Simulation summary

Cd₂Zn₂SeTe₃ in R3m | GGA-PBE | lattice constant a: 4.447 Å | lattice constant c: 43.72 Å | density: 5.438 g/cm³ | mean distance to the nearest neighbour: 2.681 Å | shortest distance between two atoms: 2.670 Å
RuNi in R-3m, (10-10) surface, 3.8 Å film | r²SCAN (remark: doubtful: it includes the strain energy of another functional's geometry) | surface energy: 2.81 J/m2
LiBaGaP₂ in I4̄m2 | GGA-PBEsol | theoretical band gap: 0.36 eV
corundum-type Ga₂O₃ (0001), slab thickness = 6.8 Å | DFT-LDA (remark: doubtful: it includes the strain energy of another functional's geometry) | surface energy: 1.33 J/m2
BiSb₃Se₂S₄, sheet | GGA-PBEsol | ionization potential: 5.85 eV
H₂CdO₂, neutral O monovacancy in a sheet, 35-atom host supercell | PBE+D3(BJ) (remark: doubtful) | electron affinity: 1.27 eV
HfTiO4 in I-4m2 | r²SCAN | lattice constant a: 3.887 Å | lattice constant c: 10.04 Å | density: 6.354 g/cm³ | mean distance to the nearest neighbour: 1.983 Å | shortest distance between two atoms: 1.975 Å [lab value: HfTiO4 (Pbcn): density 7.21 g/cm³]
Hf₃Zr₂N₅ in Immm, substitutional C on the N site (site 3 of 3), 10% C substitution | r²SCAN | lattice constant a: 3.220 Å | lattice constant b: 4.558 Å | lattice constant c: 16.11 Å | mean distance from the doped site to its 6 nearest neighbours: 2.257 Å | change in volume per atom: 0.880 %
SnSi2Ge3 in I-4m2, (100) surface, 6.1 Å film, hydrogen-capped | HSE | theoretical band gap: 1.74 eV
Ge₆SnSi in Pm | GGA-PBE (remark: doubtful: it includes the strain energy of another functional's geometry) | energy of mixing from Ge3Si and Ge3Sn in the Pmn21 structure: 22.77 meV/atom
ScInAl₂O₆ in R3, substitutional Zn on the Al site (site 1 of 2), sublattice concentration 1/8 | r²SCAN | net spin moment of the cell: 1 μB | largest spin moment on one atom: 0.117 μB
Al₃V₃C₄O₄ in Pm | GGA-PBE | lattice constant a: 7.555 Å | lattice constant b: 3.262 Å | lattice constant c: 7.828 Å | β of the conventional cell: 115.6 °
NbMo (1 1 0) in I4₁/amd, slab thickness = 4.5 Å | optB88-vdW | work function: 4.55 eV
TiMoN2 in P63/mmc, (11-20) surface, 7.2 Å film | PET-OMAD-S (machine-learned potential) | surface energy: 2.51 J/m2
Ag₂GeO₃ (1 0 0) in Pmmn, slab thickness = 7.6 Å | r²SCAN | surface energy: 0.74 J/m2
B1 PbS (0 0 1), slab thickness = 8.8 Å | MACE-MPA-0 (machine-learned potential) | surface energy: 0.25 J/m2
SnGeSb₄Te₈ in Cm, sheet, 2 ML | PBE+D3(BJ) | mean distance to the nearest neighbour: 2.975 Å | height between the outermost atoms: 24.96 Å | mean spacing of the layers: 13.80 Å
Sc₃In₂N₅ (1 1 0) in I4/mmm, slab thickness = 6.8 Å | SevenNet-l3i5 (machine-learned potential) | surface energy: 0.87 J/m2
MgCdZn₂O₄ in Cm | GGA-PBE | lattice constant a: 12.30 Å | lattice constant b: 3.371 Å | lattice constant c: 5.872 Å
Rh₂Cu₃Al₅ (0 1 0) in Cm, slab thickness = 8.2 Å | GGA-PBE | theoretical band gap: 0.00 eV
WMo₂ (0 0 1) in Fmmm, slab thickness = 13.5 Å | GGA-PBE | surface energy: 2.87 J/m2
PtSn₄ in C2/c, neutral Pt monovacancy, 30-atom host supercell | GGA-PBE | density of states within about 0.4 eV of the Fermi level: 0.399 states/eV per atom
LiSn (1 1 0) in P2/m, slab thickness = 10.8 Å | GGA-PBE | work function: 3.81 eV
MoSTe in P63mc, sheet, 1 layer | PBE+D3(BJ) (remark: doubtful) | ionization potential: 4.43 eV
Sn₃Ge₈Si₃ in Cm | AM05 (remark: doubtful: it includes the strain energy of another functional's geometry) | formation energy: 0.08 eV/atom
graphite (C) in P63/mmc, sheet, 3 layers | rev-vdW-DF2 | work function: 4.46 eV [lab value: C (graphene, P63/mmc): work function 4.6 eV (monolayer)]
NbWTe₄ in P6̄m2, neutral Te-on-Nb antisite, 24-atom host supercell | GGA-PBE | density of states within about 0.4 eV of the Fermi level: 0.403 states/eV per atom
IrGe (0 1 0) in Pnma, slab thickness = 3.6 Å | r²SCAN | surface energy: 1.24 J/m2
hexagonal close-packed Li | GGA-PBE | density of states within about 0.4 eV of the Fermi level: 0.463 states/eV per atom | Drude plasma energy (mean over directions): 6.492 eV | Drude plasma energy (in the basal plane): 6.420 eV | Drude plasma energy (along c): 6.635 eV | resistivity times mean free path, ρλ (mean over directions): 9.673 10⁻¹⁶ Ω m² | resistivity times mean free path, ρλ (in the basal plane): 9.759 10⁻¹⁶ Ω m² [lab value: Li (Im-3m): plasma energy 6.4 eV (Drude fit to optical data)]
Sn₂SiGe₇ in Cm | GGA-PBEsol | volume: 24.7 Å³/atom
SnCO4 in I-4, (100) surface, 9.7 Å film | PBE+D3 | ionization potential: 8.44 eV
orthorhombic MgSiN2 in Pna21, (010) surface, 16.2 Å film | PET-OMat-S+D3(BJ) (machine-learned potential) | surface energy: 2.44 J/m2